Calculated properties

tungsten
functional: SevenNet-0 (machine-learned potential)
atomic volume: 16.2 Å³ per atom
experimental value: volume = 15.85 Å³/atom (diffraction)

ordered Ga0.5Al0.5Sb (R3m, No. 160), -1% biaxial strain in the (0001) plane
functional: PET-OMAD-S+D3(BJ) (machine-learned potential)
atomic volume: 27.5 Å³ per atom

Co4Pd3Ni (Amm2), -2% biaxial strain in the (001) plane
functional: PET-OMat-S (machine-learned potential)
atomic volume: 12.4 Å³ per atom

RuAl2 (P-3m1)
functional: DFT (PBE)
atomic volume: 15.0 Å³ per atom

LiNiGa (P-62m, No. 189)
functional: DFT (PBE)
atomic volume: 13.0 Å³ per atom

trimolybdenum silicide (Fm-3m, No. 225)
functional: DFT (PBEsol)
atomic volume: 14.5 Å³ per atom
experimental value: Mo3Si (Pm-3n): volume = 14.61 Å³/atom (diffraction)

dicalcium nitride (R-3m, No. 166)
functional: LAK
atomic volume: 24.3 Å³ per atom
experimental value: volume = 24.02 Å³/atom (298 K, diffraction)

BaHfNi4Al6 (P6/mmm, No. 191), +2.4% biaxial strain in the (0001) plane
functional: SevenNet-0 (machine-learned potential)
atomic volume: 16.8 Å³ per atom